At the r²SCAN level, zirconium monoxide [P4/nmm, no. 129] shows a V/N of 13 Å³/atom. In experiments on ZrO (Fm-3m), the volume is 12.33 Å³/atom (diffraction).

At the HSE level, Cs₂Li₄Br₅Cl [I4̄2m, no. 121] shows a V/N of 29 Å³/atom.

At the r²SCAN level, BaCd2O3 [P-3m1] (remark: doubtful: two programs disagree under PBEsol) shows a density ρ of 7.376 g/cm³.

According to GGA-PBEsol, Sr₂AgAs [R3̄m, no. 166] has a single-crystal elastic constant C33 of 27.07 GPa, a single-crystal elastic constant C44 of 20.89 GPa, a Poisson's ratio (Voigt–Reuss–Hill average) of 0.264, a longitudinal wave velocity of the polycrystalline aggregate of 3.234 km s⁻¹, a polycrystalline shear wave velocity of 1.831 km s⁻¹ and a Debye temperature from elastic constants of 189.5 K.

According to GGA-PBEsol, Mg₂Si₂P₃Bi [C2, no. 5] has a polycrystalline shear wave velocity of 2.598 km s⁻¹ and a Debye temperature from elastic constants of 304.5 K.

According to GGA-PBEsol, BaGeF [R3̄m, no. 166] has a V/N of 23 Å³/atom.

According to GGA-PBEsol, AuScO₂ [R3̄m, no. 166] has a density ρ of 8.399 g/cm³, a mean NN distance of 2.048 Å, a cell length a of 3.216 Å, a c lattice constant of 18.14 Å and a mean Sc-site bond distance (CN = 6) of 2.106 Å.

At the BEEF-vdW level, VFe2Rh [I4/mmm] (remark: doubtful) shows a formation energy per atom of -0.1 eV per atom.

At the GGA-PBEsol level, AlSc₄Zr [P4/mmm, no. 123] shows a DOS near E_F (about ±0.2 eV) of 1.163 states/eV per atom, a Voigt–Reuss–Hill shear modulus of 39.12 GPa, an isotropic Young's modulus in the Voigt–Reuss–Hill (VRH) scheme of 98.63 GPa, a single-crystal elastic constant C11 of 121.7 GPa, a single-crystal elastic constant C12 of 22.71 GPa and a single-crystal elastic constant C13 of 59.59 GPa.

At the HSE level, Rb2CaCl2I2 [I4/mmm] shows a cell length a of 5.407 Å, a c lattice constant of 18.81 Å, a density ρ of 3.236 g/cm³, a mean NN distance of 3.110 Å and a mean interatomic distance between chlorine and its 2 nearest neighbouring atoms of 2.703 Å.

At the PET-OMAD-S (machine-learned potential) level, BeAg2GeTe3Se [P1] (+3% biaxial strain in the (001) plane) shows an energy relative to the unstrained structure of 7.241 meV per atom and a ⟨σ_∥⟩ (tension positive) of 1.412 GPa.

At the PET-OMat-S (machine-learned potential) level, HfTaCSb [P6₃mc, no. 186] shows a lowest zone-center optical phonon frequency (negative if imaginary) of 60.53 cm⁻¹.

At the DFT-LDA level, Ti₂NbCo₆Ga₃ [Immm, no. 71] shows a DOS near E_F (about ±0.4 eV) of 0.770 states/eV per atom, a spin polarization near the Fermi level of 14.84 % and a largest local spin magnetic moment μ_spin of 0.589 μ_B.

At the optB88-vdW level, Mg₄RhCu [I422, no. 97] shows a theoretical band gap of 0.0 eV.

At the PET-OMAD-S (machine-learned potential) level, TiNb₂V₂N₅ [P3m1, no. 156] shows a formation energy per atom of -1.4 eV per atom.

At the r²SCAN level, La₄Pd₂Zn₂BC [I4/mmm, no. 139] shows a V/N of 23 Å³/atom.